First-principles data

r2SCAN run on TaNbCo3Ag in R3m, on the lattice of TaNbCo3Cu finished: mean distance to the nearest neighbour = 2.478 Å, mean distance from the Ag site to its 6 nearest neighbours = 2.355 Å
PBEsol run on MgSr2BN3 in P4/mmm finished: elastic constant C13 = 63.26 GPa, elastic constant C33 = 88.25 GPa, elastic constant C44 = 10.86 GPa, Poisson's ratio (Hill average) = 0.360, longitudinal speed of sound in a polycrystal = 5.376 km/s, transverse speed of sound in a polycrystal = 2.516 km/s
PBEsol run on ordered AlTe0.5S0.5 in R3m finished: density of states within about 0.2 eV of the Fermi level = 0.280 states/eV per atom, mean Fermi velocity = 6.847 10⁵ m/s
LAK run on Al2B3N5 in R3m, at 20 GPa finished: volume = 7.3 Å³ per atom
PET-OMAD-S (machine-learned potential) run on Sn2Al3PtCa3 in P-62m finished: volume = 22.0 Å³ per atom
PBEsol run on ZrHfMo in P3m1 finished: volume = 19.0 Å³ per atom
r2SCAN run on GaAl2YN4 in Pmm2 finished: hole mass (harmonic mean over directions) = 1.558 m_e
AM05 run on TlAgGeBr6 in P312 finished: formation energy = -0.54 eV per atom
r2SCAN+rVV10 run on SnBr2 in C2/m, [100] axis strained uniaxially by +1.5% finished: calculated band gap = 2.06 eV [observed: unstrained SnBr2 (Pnma): band gap = 3.4 eV (powder, 300 K, diffuse reflectance)]
PET-OMAD-S (machine-learned potential) run on Ga2Pd2MgCa in P-3m1 finished: elastic constant C44 = 24.65 GPa, Poisson's ratio (Hill average) = 0.319, longitudinal speed of sound in a polycrystal = 4.088 km/s, transverse speed of sound in a polycrystal = 2.107 km/s, elastic Debye temperature = 264.6 K
HSE06 run on In5YO9 in Cm finished: calculated band gap = 2.70 eV
OFR2 run on In2AuPd5 in I4/mmm (remark: doubtful: it includes the strain energy of another functional's geometry) finished: formation energy = -0.45 eV per atom
r2SCAN run on IrBaLiH6 in F-43m finished: calculated band gap = 3.61 eV
TPSS run on CrB-type CaSi in Cmcm, [100] axis strained uniaxially by -1% finished: volume = 23.6 Å³ per atom [observed: unstrained CaSi (Cmcm): volume = 24.22 Å³/atom (diffraction)]
PET-OMat-S+D3(BJ) (machine-learned potential) run on PtSnHfSe6 in R3, -1.2% biaxial strain parallel to (0001) finished: energy relative to the unstrained cell = 2.483 meV/atom, mean in-plane stress, positive in tension = -1.419 GPa
r2SCAN+rVV10 run on Zn5S2SeTe2 in Cm, -1% biaxial strain parallel to (001) finished: calculated band gap = 1.54 eV
M11-L run on NbHf2N2 in R3m finished: density of states within about 0.2 eV of the Fermi level = 0.305 states/eV per atom
r2SCAN run on Cd8Se3Te5 in P3m1 finished: density = 5.614 g/cm³, mean distance to the nearest neighbour = 2.736 Å, lattice constant a = 4.524 Å, lattice constant c = 29.60 Å, mean distance from the Cd site to its 4 nearest neighbours = 2.774 Å
r2SCAN run on Cs2NaRhF6 in Fm-3m, +4.5% biaxial strain in the (001) plane, other dimensions held finished: energy relative to the unstrained cell = 16.95 meV/atom, mean in-plane stress, positive in tension = 3.124 GPa
HSE06 run on ZnO in F-43m, -0.8% uniaxial strain along [110] finished: density = 5.677 g/cm³, mean distance to the nearest neighbour = 1.977 Å, shortest distance from O to its first shell of neighbours = 1.977 Å, longest distance from O to its first shell of neighbours = 1.978 Å, mean transverse strain = 0.280 % [observed: unstrained ZnO (zincite, P63mc): density = 5.68 g/cm³ (specific gravity)]
PET-OMat-S (machine-learned potential) run on Al2Cu3Y in P6/mmm (remark: without LO-TO splitting) finished: highest zone-center phonon frequency = 344 cm⁻¹
r2SCAN run on CuPd3Ca2 in R-3m, in the Ca2Pd3Ag lattice finished: density of states within about 0.2 eV of the Fermi level = 0.396 states/eV per atom, Drude plasma energy (mean over directions) = 4.274 eV, Drude plasma energy (in the basal plane) = 4.043 eV, Drude plasma energy (along c) = 4.702 eV, resistivity times mean free path, ρλ (mean over directions) = 17.17 10⁻¹⁶ Ω m², resistivity times mean free path, ρλ (in the basal plane) = 18.93 10⁻¹⁶ Ω m²
SCAN0 run on ZnBeSi2As4 in I-4 finished: calculated smallest direct gap = 2.526 eV
PBEsol run on AgPd3Hf2 in P4mm finished: volume = 16.8 Å³ per atom
GW (G₀W₀@r2SCAN) run on Tl2NaKI4 in P2/m, [100] axis strained uniaxially by +1.5% finished: calculated smallest direct gap = 4.462 eV
HSE06 run on SnIn2CaO6 in R3, -0.75% biaxial strain parallel to (10-10) finished: calculated band gap = 3.39 eV
PBEsol run on InAl5P4As2 in P3m1 finished: transverse speed of sound in a polycrystal = 3.502 km/s, elastic Debye temperature = 414.5 K
HSE06+D3(BJ) run on Tl2O2ClI in Pmm2 finished: calculated band gap = 0.69 eV
MACE-MPA-0 (machine-learned potential) run on BeMg2O3 in Imm2 finished: formation energy = -2.71 eV per atom
MACE-MPA-0 (machine-learned potential) run on GaRhV in I4mm finished: shear modulus (Hill average) = 74.65 GPa, Young's modulus (Hill average) = 192.8 GPa, elastic constant C11 = 264.6 GPa, elastic constant C12 = 87.33 GPa, elastic constant C13 = 120.1 GPa, elastic constant C33 = 203.8 GPa
r2SCAN run on B8 MgTe finished: lattice constant a = 4.208 Å, lattice constant c = 6.865 Å, density = 4.792 g/cm³, mean distance to the nearest neighbour = 2.975 Å [observed: MgTe (phase not stated): density = 3.86 g/cm³]
SCAN run on AlNbO4 in F-43m finished: calculated band gap = 5.42 eV